Computed values

Task: estimate the rev-vdW-DF2 result for hexagonal NbMoS$_4$ (P$\bar{6}$m2, No. 187) (remark: without LO-TO splitting).
Answer: highest zone-center phonon frequency 443 cm⁻¹

Q: What does DFT-r2SCAN give for cubic perovskite SrNbO$_3$ (Pm$\bar{3}$m, No. 221) (+0.5% isotropic strain within the (001) plane)?
A: The volume is 13.3 Å³ per atom.
In the lab, unstrained SrNbO3 (Pnma) shows a volume of 13.07 Å³/atom (diffraction).

Task: estimate the PET-OMat-S+D3(BJ) (machine-learned potential) result for rhombohedral SbI3 (R-3) (+1% biaxial strain in the (0001) plane).
Answer: volume 40.9 Å³ per atom
In the lab, unstrained SbI3 (R-3) shows a volume of 42.20 Å³/atom (diffraction).

Q: What does DFT-PBEsol give for CuCo2CrO4 (C2/m)?
A: The volume is 9.9 Å³ per atom.

Task: estimate the DFT-r2SCAN result for monoclinic Ge$_3$S$_2$Se (P2/m, No. 10) (remark: doubtful: it includes the strain energy of another functional's geometry).
Answer: formation energy -0.13 eV per atom

Task: estimate the PBE0@PBE result for rhombohedral BaAl$_2$ZrO$_6$ (R32, No. 155).
Answer: calculated band gap 5.69 eV

Task: estimate the DFT-PBE result for tetragonal In$_2$CO (P4/mmm, No. 123) (+1% isotropic strain within the (001) plane).
Answer: lattice constant a 3.473 Å, lattice constant c 4.615 Å, density 7.684 g/cm³, mean distance to the nearest neighbour 2.307 Å, shortest distance from C to its first shell of neighbours 2.307 Å and longest distance from C to its first shell of neighbours 2.456 Å

Q: What does DFT-PBE give for orthorhombic ordered Hf$_{0.25}$Zr$_{0.75}$O$_2$ (Pmm2, No. 25) (+2.4% isotropic strain within the (100) plane)?
A: The hole mass (harmonic mean over directions) is 1.286 m_e.

Task: estimate the DFT-PBEsol result for CuPt-ordered In2PAs (R3m).
Answer: density 5.199 g/cm³, mean distance to the nearest neighbour 2.570 Å, lattice constant a 4.231 Å, lattice constant c 20.74 Å and mean distance from the In site to its 4 nearest neighbours 2.592 Å

Task: estimate the PBE+U result for hexagonal Gd$_2$Tl$_2$SbBi$_3$ (P6/mmm, No. 191).
Answer: largest spin moment on one atom 6.950 μB

Q: What does DFT (LDA) give for β-mercury sulfide (F$\bar{4}$3m, No. 216)?
A: The bulk modulus is 65 GPa.
Experiment gives HgS (α (cinnabar), P3121) a bulk modulus of 19.4 GPa (298 K).

Task: estimate the PBE+D3(BJ) result for 1T-hafnium diselenide ([11$\bar{2}$0], [0001] shear strain component = +0.75%).
Answer: mean distance to the nearest neighbour 2.666 Å, shortest distance from Hf to its first shell of neighbours 2.666 Å and longest distance from Hf to its first shell of neighbours 2.667 Å